Computed values

formula, symmetry, system, functional, remark, result, experiment
RuAl2, I4/mmm, "Ag substituting for Al, 1 in 18", r²SCAN, -, lattice parameter a 3.109 Å; c 8.608 Å; mean distance between the dopant and its 14 nearest neighbours 2.832 Å; lattice volume change on a per-atom basis 1.166 %, -
CdHg4STe4, "Imm2, No. 44", "(100) slab, 6.8 Å thick layer", PBEsol, -, CBM depth below vacuum 4.14 eV, -
UPt3, "P6_3/mmc, No. 194", "(0001) slab, 5.0 Å thick layer", mBEEF, -, workfunction 4.70 eV, -
SrTa3O6, R3m, "neutral Sr vacancy, 50-atom cell, from the pure elements", BLYP, doubtful: it includes the strain energy of another functional's geometry, formation energy E_f -3.48 eV, -
LaLuO3, R-3, "(10-11) surface, 9.6 Å film", HSE12s, -, theoretical E_g (direct) 4.122 eV, "LaLuO3 (Pnma): optical gap 5.6 eV (at an unstated temperature, on a single crystal)"
TaTi4C5, "I4/m, No. 87", "neutral Ti vacancy defect (VTi), 30-atom supercell", BEEF-vdW, -, N(E) within ~0.4 eV of E_F 0.277 states/eV per atom, -
BeHg4Te5, -, "film with its surfaces parallel to the (010) planes, around 9 Å in thickness, indices relative to the ordered structure's axes, outermost Te exchanged for S", HSE06, -, ionisation energy 5.75 eV, -
Pd7AuAl8, Cm, -, r²SCAN, -, Au–neighbour distance averaged over the 10 closest atoms 2.790 Å; Pd–neighbour distance averaged over the 10 closest atoms 2.757 Å, -
6H-BaRuO3, P63/mmc, -, LDA, doubtful: it includes the strain energy of another functional's geometry, formation energy from the elements -2.22 eV/atom, -
AuCu3Al2, "I4_1/amd, No. 141", "(001) slab, 23.0 Å thick layer", EAM (force field), -, surface formation energy 1.23 J m-2, -
BaSr2O3, "Immm, No. 71", "Ca atom occupying a Ba lattice site (CaBa), doped with 11.1% calcium", HSE06, -, theoretical maximum gap around the Fermi energy 3.934 eV; theoretical E_gap (HOMO-LUMO) 3.934 eV, -
VCo8, "I4/mmm, No. 139", -, LDA, doubtful, N(E) within ~0.4 eV of E_F 1.364 states/eV per atom; spin polarization near the Fermi level -43.54 %; maximum spin magnetic moment on a single atom 1.288 μB, -
Nb3Au2, "I4/mmm, No. 139", "Si atom occupying a Nb lattice site (SiNb) (next to 5 Au and 9 Nb), doped with 16.7% silicon", BEEF-vdW, -, N(E) within ~0.4 eV of E_F 0.748 states/eV per atom, -
Lu3Pd4, "R-3, No. 148", "neutral Lu vacancy defect (VLu), 28-atom supercell", PBEsol, -, N(E) within ~0.4 eV of E_F 0.446 states/eV per atom, -
Sc2ZrCoCu2Al3, "Amm2, No. 38", "neutral Cu-on-Sc antisite defect (CuSc), vs. pure elements, 36 atoms/cell", PBEsol, -, formation energy E_f 1.77 eV, -
Rh3Zn, "I4/mmm, No. 139", "neutral Zn vacancy defect (VZn), supercell of 32 atoms, under zinc-rich conditions", r²SCAN+D3(BJ)-ATM, -, formation energy E_f 2.60 eV, -
InBi, "P4/nmm, No. 129", "Ge atom occupying an In lattice site (GeIn), on 1 of 16 sublattice sites", TM, doubtful: it includes the strain energy of another functional's geometry, substitutional energy 0.43 eV, -
Mg6InGa5, "C2/m, No. 12", -, HSE06, -, theoretical bandgap 0.00 eV, -
Li4BaAs2, "R-3m, No. 166", "(11-20) slab, 11.1 Å thick layer", HISS, doubtful: it includes the strain energy of another functional's geometry, surface formation energy 0.76 J m-2, -
Zr2Ir6B, Fm-3m, "(111) surface, 13.9 Å film", r²SCAN+SOC, doubtful: it includes the strain energy of another functional's geometry, surface formation energy 2.52 J m-2, -
YSc2In3N6, "P4/mmm, No. 123", "neutral In vacancy defect (VIn) (site 1 of 2), 48-atom supercell", BEEF-vdW, "doubtful: the moment doesn't fit the electron count, so bands are partly filled on this k-mesh", net magnetic moment of the simulation cell (spin only) 0.786 μB; maximum spin magnetic moment on a single atom 0.079 μB, -
Sc5TeSe5, "P-1, No. 2", -, r²SCAN+SOC, -, N(E) within ~0.4 eV of E_F 0.475 states/eV per atom, -
Sr4ZnIn, "P4/mmm, No. 123", "(110) slab, 8.4 Å thick layer", SOGGA, -, workfunction 2.81 eV, -
BaTaRhO6, "P312, No. 149", "(11-20) slab, 10.5 Å thick layer", r²SCAN, -, average nearest-neighbor distance ⟨d_NN⟩ 1.956 Å; slab thickness between the outermost nuclei 10.40 Å; minimum distance between any two atoms 1.698 Å, -